CaMg$_{2}$Br$_{6}$ (P$\bar{3}$1m, trigonal) by r²SCAN+rVV10 → density 3.68 g/cm³, energy above competing phases 12 meV/atom, cohesive energy 3.53 eV/atom
CuGaCl$_{4}$ (P$\bar{4}$2c, tetragonal) by r²SCAN, averaged at 300 K → mean hole mass 18.19 mₑ
CuAu5 (P-62m) by PBEsol → logarithmic mean energy of the phonons that couple 9.0 meV, product of λ and the phonons' mean square energy 27 meV²
NdRu2Rh2B4 (P-4) by r²SCAN+rVV10 → formation energy -0.58 eV per atom
NbRhSi (Pnma, orthorhombic) by r2SCAN → mean absorption of a small sphere in water from 700 to 1350 nm 3.1 μm² per μm³, mean absorption of a small sphere in water from 400 to 700 nm 11.4 μm² per μm³
Zr$_{3}$Nb$_{6}$Ge$_{2}$C$_{7}$ (R$\bar{3}$m, rhombohedral) by r2SCAN → mean linear thermal expansion at 300 K in the full quasi-harmonic approximation by r2SCAN 7.0 10⁻⁶/K, share of the other modes' expansion at 300 K that stiffening modes cancel, by r2SCAN 0.0 %
strontium zincate (Pnma, orthorhombic) by HSE06 → calculated band gap 3.85 eV [lab value: SrZnO2 (Pnma): band gap 3.95 eV (nanostructure, optical absorption edge)]
CaCu (Cmcm, orthorhombic) by phonons alone in PBEsol, at 300 K → mean free path of electrons at 300 K 16.3 nm
NaBa$_{2}$Nb$_{3}$O$_{10}$ (I$\bar{4}$m2, tetragonal) by r2SCAN (remark: without LO-TO splitting) → highest zone-center phonon frequency 950 cm⁻¹
CsPbClF$_{2}$ (P4mm, tetragonal) by PBEsol → net magnetic moment 0.00 μB per atom
BaTeO3 (P21/m) by r²SCAN+rVV10 (remark: without LO-TO splitting) → highest zone-center phonon frequency 752 cm⁻¹ [lab value: highest zone-centre phonon 750 cm⁻¹ (infrared absorption)]
TlAg$_{4}$Te$_{3}$ (P4/mmm, tetragonal) by PBEsol → net magnetic moment 0.00 μB per atom